DFT results

scandium aluminate in No. 146, R3 order with 71% unlike pairs; rigid-ion Morse (force field); bulk modulus 225 GPa; vs experiment: ScAlO3 (Pnma): bulk modulus 218 GPa (isothermal equation of state from diffraction to 5.2 GPa)
ThCN in No. 12; r2SCAN; lowest optical phonon at the zone centre (negative if imaginary) 92.83 cm⁻¹; mean electronic relative permittivity 6.550; long-wavelength refractive index (mean over directions) 2.559
HfZr2SiO8 in Pmmm, at 7.5 GPa; mBJ; hole mass (harmonic mean over directions) 3.080 m_e
ordered Mg0.5Zn0.5SiN2 in No. 7, +2% biaxial strain in the (001) plane, other dimensions held; PBE (remark: doubtful); energy relative to the unstrained cell 10.82 meV/atom
Ge4S3Se5 in C2, +2% biaxial strain in the (001) plane; r2SCAN (remark: doubtful); electron effective mass 1.01 electron masses
InGa2Al3N6 in No. 156, -3% uniaxial strain along [0001], other dimensions held; PBEsol; energy relative to the unstrained cell 12.00 meV/atom; uniaxial stress, positive in tension -10.92 GPa
Pt2CuIn in No. 123; LDA; volume 14.7 Å³ per atom
WMoS4 in Pm, +0.75% biaxial strain in the (001) plane; LDA; hole mass (harmonic mean over directions) 0.634 m_e